First-principles data

With GGA-PBE, we obtain for PtSr2TeO6 (I4/m) (-0.75% (100) biaxial strain) a unit cell dimension c of 8.308 angstrom, a volumetric mass density of 7.151 g/cm3, an average nearest-neighbour interatomic distance of 2.178 angstrom, a shortest Pt–neighbor distance in the first coordination shell of 2.065 angstrom, a largest Pt–ligand distance in the first coordination shell of 2.074 angstrom and a (100) out-of-plane strain of 0.830 %.
Calculations on double perovskite caesium silver indium bromide (Fm-3m) (under 6 GPa) with GGA-PBEsol (remark: without LO-TO splitting) yield a highest optical phonon frequency at Γ of 234 cm⁻¹.
With PBE+D3(BJ), we obtain for ordered InSe0.75S0.25 (P3m1) a B0 of 28 GPa.
With r2SCAN meta-GGA, we obtain for Fe4TeSeO12 (Cmmm) (remark: doubtful: it includes the strain energy of another functional's geometry) an E_form of -1.11 eV per atom.
Calculations on MoTiGeSi3 (Amm2) with r2SCAN meta-GGA yield a DOS within ~0.2 eV of EF of 0.387 states/eV per atom.
In the lab, unstrained Ag3Mg (Pm-3m) shows a volume of 17.34 Å³/atom (diffraction). With optB88-vdW, we obtain for L12 Ag3Mg (+0.5% (001) biaxial strain) a volume per atom of 17.9 Å3/atom.
Calculations on AlGaAu (F-43m) (+3% (001) biaxial strain) with SCAN yield a DOS within ~0.2 eV of EF of 0.282 states/eV per atom and a Fermi-surface average of vF of 11.33 10⁵ m/s.
Experimentally, PbZrO3 (Pbam) has a volume of 14.27 Å³/atom (100 K, diffraction). With r2SCAN meta-GGA, we obtain for cubic lead(II) zirconate (Pm-3m) a volume per atom of 14.4 Å3/atom.
Calculations on VMnPAs (P3m1) with GGA-PBEsol yield a volume per atom of 13.4 Å3/atom.
Calculations on chromium disulfide (Fd-3m) (R-3m before relaxation) with HSE06 hybrid DFT yield a maximum site-projected spin moment of 2.929 Bohr magnetons.
With GGA-PBEsol, we obtain for a 2D sheet of tungsten(IV) sulfide a work function Φ of 5.61 eV.
Calculations on B1 zirconium(III) nitride (uniaxial strain ε = -1% along [110]) with GGA-PBEsol yield a DOS within ~0.2 eV of EF of 0.322 states/eV per atom, a Fermi-surface average of vF of 10.36 10⁵ m/s, an E_strained − E_unstrained of 1.254 meV atom⁻¹ and an axial stress under uniaxial loading (tensile positive) of -3.375 GPa.
Calculations on ordered Hf0.5Ti0.5S2 (Pmmn) with GGA-PBE yield a computed band gap Eg of 0.57 eV.
With GGA-PBEsol, we obtain for ordered TaGe0.5Si1.5 (Amm2) a volume per atom of 14.8 Å3/atom.
Experiment gives unstrained GeS (Pnma) a smallest direct gap of 1.59 eV (single crystal, 295 K, photoreflectance). With GGA-PBE, we obtain for germanium(II) sulfide (R3m) (+2% uniaxial deformation along [0001], cell otherwise fixed) a computed direct gap Eg,dir of 0.564 eV.
With GGA-PBE, we obtain for Ag3Cs5 (P3m1) an E_form of 0.08 eV per atom.